Computed values

HgInAlTe4 [I-4] was studied in HISS+SOC (remark: without LO-TO splitting), where its top optical phonon equals 324 cm⁻¹.

ScZr2Si [I-4m2] was studied in r²SCAN (remark: without LO-TO splitting), where its top optical phonon equals 259 cm⁻¹.

ZrS3 [P2_1/m] (uniaxially strained by +2% along [100]) was studied in rVV10 (remark: without LO-TO splitting), where its top optical phonon equals 498 cm⁻¹. Measurements on unstrained ZrS3 (P21/m) find a highest zone-centre phonon of 529 cm⁻¹ (298 K, Ag mode, Raman).

Within GGA-PBEsol, Ga2SeTe2 [Imm2] (under biaxial strain of +3% in the (001) plane, other dimensions fixed) (remark: without LO-TO splitting) is found to have a top optical phonon of 252 cm⁻¹.

Ru7Al2 [P-3m1] (constrained to the Fe7Al2 lattice) was studied in r²SCAN (remark: doubtful; without LO-TO splitting), where its top optical phonon equals 459 cm⁻¹.

Within HSE06+D3(BJ), Hf2GeS4Se2 [Cm] (uniaxially strained by -1% along [010]) (remark: without LO-TO splitting) is found to have a top optical phonon of 371 cm⁻¹.

rhombohedral MoS2 (uniaxially strained by -1% along [1-100]) was studied in LDA (remark: without LO-TO splitting), where its top optical phonon equals 473 cm⁻¹. Experiment gives unstrained MoS2 (P63/mmc) a highest zone-centre phonon of 470 cm⁻¹ (300 K, infrared reflectivity).

BaSrGa2 [P4/mmm] was studied in PET-MAD-S 1.6 (machine-learned potential) (remark: without LO-TO splitting), where its top optical phonon equals 141 cm⁻¹.